tetragonal V4WFe5 [P4/mmm, tetragonal] / r2SCAN / magnetic moment: 0.55 μB/atom
tetragonal ScMg4Hf [P4/mmm, tetragonal] / r2SCAN / magnetic moment: 0.00 μB/atom
V15WFe4 [P4/mmm] / r2SCAN / magnetic moment: 0.05 μB/atom
rhombohedral Ba3Ru2IrO9 [R-3m, rhombohedral] / r2SCAN / magnetic moment: 0.00 μB/atom
tetragonal TiTaPd2 [P4/mmm, tetragonal] / r2SCAN / magnetic moment: 0.00 μB/atom
monoclinic Tl2CeNpSe4 [P2/m, monoclinic] / r2SCAN+rVV10 / magnetic moment: 0.12 μB/atom
monoclinic chromium antimony triselenide [P21/m, monoclinic] / r2SCAN+rVV10 / magnetic moment: 0.60 μB/atom [measured: CrSbSe3 (Pnma): net moment 0.6 μB/atom (at 1.8 K, by magnetometry, on a polycrystal)]
monoclinic CsNaNpTe3 [P21/m, monoclinic] / r2SCAN+rVV10 / magnetic moment: 0.00 μB/atom
triclinic Ag2CuCdCl6 [P1, triclinic] / r2SCAN+U / magnetic moment: 0.00 μB/atom
monoclinic Sr2RhZrO6 [C2/m, monoclinic] / r2SCAN / magnetic moment: 0.10 μB/atom
tetragonal CoPd2Pt5 [I4/mmm, tetragonal] / r2SCAN / magnetic moment: 0.00 μB/atom
cubic NbWCr4 [F-43m, cubic] / r2SCAN / magnetic moment: 0.15 μB/atom
monoclinic Tl3AgU2S6 [C2/m, monoclinic] / r2SCAN+rVV10 / magnetic moment: 0.00 μB/atom
orthorhombic CoRu5Al6 [Immm, orthorhombic] / r2SCAN / magnetic moment: 0.00 μB/atom
hexagonal CrRu3 [P63/mmc, hexagonal] / r2SCAN / magnetic moment: 0.20 μB/atom
trigonal NiVAsO6 [P-31c, trigonal] / r2SCAN+U / magnetic moment: 0.00 μB/atom
monoclinic (NH4)2Cu(PO3F)2·2H2O [C2/m, monoclinic] / r2SCAN+U+rVV10 / magnetic moment: 0.00 μB/atom
rhombohedral Gd2(CN2)3 [R-3c, rhombohedral] / r2SCAN / magnetic moment: 0.00 μB/atom
orthorhombic Y6Ni2Al [Immm, orthorhombic] / r2SCAN / magnetic moment: 0.00 μB/atom
Ce2Zn5Pb [Cmcm] / r2SCAN / magnetic moment: 0.27 μB/atom
trigonal NiSn2F6 [P-3, trigonal] / r2SCAN+U+rVV10 / magnetic moment: 0.00 μB/atom
cubic ZrNi4Rh [F-43m, cubic] / r2SCAN / magnetic moment: 0.33 μB/atom
rhombohedral Mn4Co8Ga3As [R-3m, rhombohedral] / r2SCAN / magnetic moment: 1.17 μB/atom
rhombohedral Ra4CoRe2O12 [R-3m, rhombohedral] / r2SCAN+U / magnetic moment: 0.16 μB/atom